Calculated properties

Formula & Symmetry & Case & Method & Remark & Result & measured \\
\hline
AlK3P2 & Ibam & +2.4% (001) biaxial strain & DFT-PBEsol & doubtful & ⟨ε_∞⟩ 6.088; directionally averaged long-wavelength refractive index 2.467 & - \\
CuAgAl2Br8 & C2 & - & r2SCAN+D4 & - & ⟨ε_∞⟩ 3.271; directionally averaged long-wavelength refractive index 1.809 & - \\
BrFOSn2 & Cmme & - & r2SCAN+D3(BJ)-ATM & - & ⟨ε_∞⟩ 5.668; directionally averaged long-wavelength refractive index 2.381 & - \\
tin(IV) selenide (SnSe2) & Fdd2 & - & DFT (r2SCAN) & - & ⟨ε_∞⟩ 6.258; directionally averaged long-wavelength refractive index 2.502 & SnSe2 (P-3m1): electronic permittivity 9.4 (along c), refractive index 3.26 (at 589 nm, middle principal value) \\
CsIn4Br5 & I4/m & - & DFT-PBEsol & - & ⟨ε_∞⟩ 5.445; directionally averaged long-wavelength refractive index 2.333 & - \\
Bi2NaO6Sc & R3 & +1.5% (0001) biaxial strain & DFT (r2SCAN) & doubtful & ⟨ε_∞⟩ 6.048; directionally averaged long-wavelength refractive index 2.459 & - \\
Ba2SbAsO6 & Fm-3m & - & DFT-PBEsol & - & ⟨ε_∞⟩ 7.709; directionally averaged long-wavelength refractive index 2.776; optical birefringence (extraordinary minus ordinary) 0.000 & - \\
AsCa2Cd2ClS2 & Imm2 & - & r2SCAN+D3(BJ)-ATM & doubtful & ⟨ε_∞⟩ 6.749; directionally averaged long-wavelength refractive index 2.598 & - \\